Calculated properties

Task: estimate the r2SCAN+rVV10 result for chalcopyrite lithium indium ditelluride.
Answer: heat of formation -0.75 eV/atom

Q: What does DFT-r2SCAN give for In2O3: In2O3 with 2 Ga, 1 O and 1 Si added, and 3 In removed, in charge state −1, structure e041eb?
A: The E_rel (start = 0) is -0.50 eV.

Q: What does learned potential, on a structure that it relaxed and DFT didn't give for tetragonal Be3AuPt2Rh4(001) (space group P4mm)?
A: The N adsorption energy from a machine-learned potential (geometry optimized with that potential, not DFT) is 0.78 eV, the O adsorption energy from a machine-learned potential (geometry optimized with that potential, not DFT) is 1.65 eV and the E_ads(N) − E_ads(O) from an MLIP (MLIP-relaxed structure, no DFT relaxation) is -0.87 eV.

Measurements on ZnTe (F-43m) find an ionisation energy of 5.79 eV and an electron affinity of 3.5 eV (300 K).
Task: estimate the HSE06, with the vacuum from r2SCAN+rVV10 result for hexagonal zinc telluride(10-10) (space group P63mc).
Answer: IP_HSE06 5.62 eV and electron affinity χ calculated with HSE06 3.29 eV

Q: What does HSE06, with the vacuum from r2SCAN+rVV10 give for trigonal CuAgI2(11-20) (space group P3m1)?
A: The IP_HSE06 is 5.73 eV and the electron affinity χ calculated with HSE06 is 3.57 eV.

Task: estimate the PBEsol result for GaN: the GaN(10−10) surface with 2 N and 4 H added, structure 03b19a.
Answer: E_rel (start = 0) -1.01 eV

Q: What does HSE (33% exact exchange) defect energies in mass action give for GaAs, doped with 10^19.7 cm⁻³ Zn, grown at 900 °C with anion share 0.7 (remark: in holes, at the solubility limit)?
A: The doping limit in cm⁻³ (log10) is 20.21.

Task: estimate the DD-r2SCANH with spin-orbit coupling result for tetragonal RbBr2F (space group P4/nmm).
Answer: calculated electronic band gap 4.45 eV

Q: What does DFT-r2SCAN give for orthorhombic NiBa2Si (space group Cmcm)?
A: The cell volume per atom is 27.6 Å³ per atom.

When Sc (P63/mmc) is measured, the work function is 3.5 eV.
Task: estimate the DFT-PBE result for fcc scandium(111).
Answer: vacuum work function 3.58 eV

Task: estimate the RPBE result for the (112) surface of Dy2Ni2Sn (space group Immm).
Answer: dissociative adsorption barrier of gas-phase N2 (RPBE) 1.01 eV, dissociation barrier of adsorbed N2 (RPBE) 1.17 eV, DFT-RPBE transition state energy for dissociative chemisorption of N2 1.01 eV, non-dissociative N2 adsorption energy with the RPBE functional -0.17 eV and RPBE dissociative adsorption energy of N2 (adjacent fragments) -0.31 eV

Q: What does DFT-r2SCAN give for the (103) surface of RhPtGe (space group Pnma)?
A: The vacuum work function is 4.93 eV.

Task: estimate the DFT-r2SCAN result for rhombohedral HgCaO2 (space group R-3m).
Answer: cell volume per atom 17.2 Å³ per atom

Experiment gives K2SiF6 (Fm-3m) an optical gap of 9.6 eV (powder, 7.3 K, exciton peak in synchrotron VUV luminescence excitation spectrum).
Task: estimate the DFT-r2SCAN result for cubic potassium silicofluoride (space group Fm-3m).
Answer: calculated electronic band gap 8.60 eV

Q: What does r2SCAN+rVV10 give for the (101) face of orthorhombic thallous fluoride (TlF) (space group Pbcm)?
A: The surface formation energy is 0.29 J/m^2.

Task: estimate the DFT-r2SCAN result for trigonal Y2BrF5 (space group P-3).
Answer: heat of formation -4.08 eV/atom